First-principles data

crystal & space group & case & method & remark & result & measured \\
\hline
thorium tetrachloride & I4$_{1}$/amd, no. 141 & - & HSEsol & doubtful: the k-points may have missed a band edge, or a crossing of bands & computed band-gap energy 5.25 eV & - \\
Bi$_{2}$Sb$_{4}$Te$_{5}$Se & P3m1, no. 156 & - & PBE+D3(BJ) & - & ΔH$_{f}$ -0.16 eV atom⁻¹ & - \\
Mg2AsI & R3m & (11-20) surface, 4.4 Å film & HSE06@PBE & - & computed smallest direct gap 2.864 eV & - \\
TaNbMo$_{2}$O$_{11}$ & R3m, no. 160 & free-standing 2D crystal, 2-layer-thick film & HSE06@PBE & - & computed band-gap energy 4.10 eV & - \\
W$_{2}$S$_{3}$Se & R3m, no. 160 & S-site F (F$_\text{S}$) (site 1 of 3), sublattice concentration 1/12 & PBE+D3(BJ) & doubtful & lattice constant c 36.65 angstrom & - \\
nickel trialuminide & Cmmm, no. 65 & neutral missing Al atom (V$_\text{Al}$) (next to 8 Al and 4 Ni), 48 atoms per supercell & DFT (PBE) & - & D(E) averaged from about 0.4 eV below to about 0.4 eV above E$_{F}$ 0.404 states/eV per atom & - \\
NbWAl$_{6}$ & Cmmm, no. 65 & neutral missing Al atom (V$_\text{Al}$) (site 3 of 3), 32-atom supercell, elemental reference states & PET-OMat-S (machine-learned potential) & - & E$_{form}$ 1.25 eV & - \\
grattarolaite (Fe$_{3}$PO$_{7}$) & R3m, no. 160 & - & DFT (PBEsol) & not the ground state & unit-cell edge length a 8.049 angstrom; lattice constant c 6.919 angstrom & a = 8.006, c = 6.863 Å (rhombohedral, hexagonal setting, 300 K, powder X-ray diffraction) \\
Y$_{2}$TaNbO$_{8}$ & P2, no. 3 & - & MACE-MPA-0 (machine-learned potential) & - & transverse sound velocity v$_{t}$ of the polycrystalline aggregate 3.123 km/s; Debye temperature Θ$_{D}$ from the average sound velocity 445.3 K & - \\
NaLiTaNbO6 & R3 & - & HSE06@PBE & - & computed band-gap energy 5.11 eV & - \\
MnP-type PtGe & Pnma & (001) surface, 9.1 Å film & DFT (PBEsol) & - & vacuum work function 4.76 eV & - \\
indium(0001) slab & R$\bar{3}$m, no. 166 & 22.7 Å thick layer & DFT (PBEsol) & doubtful: it includes the strain energy of another functional's geometry & surface energy per unit area 0.41 J/m^2 & In (I4/mmm): mean surface energy 0.63 J/m² (generally measured just below melting point) \\
Ba$_{2}$Se$_{3}$S & Pc, no. 7 & - & WC & - & ΔH$_{f}$ -1.53 eV atom⁻¹ & - \\
MnFeNi$_{4}$Pt$_{2}$ & P$\bar{4}$m2, no. 115 & - & PET-OMat-S (machine-learned potential) & - & atomic volume 12.5 Å³ per atom & - \\
NiAs-type VP & P63/mmc & (10-10) surface, 8.1 Å film & DFT (PBE) & - & net magnetization 0.21 μ_B/atom & - \\
HgZnS$_{2}$ & P3m1, no. 156 & neutral Hg-on-Zn antisite (Hg$_\text{Zn}$), 36 atoms per supercell & DFT (PBEsol) & - & average outward displacement of the defect's nearest neighbors 0.178 angstrom; largest displacement of a host atom 0.191 angstrom & - \\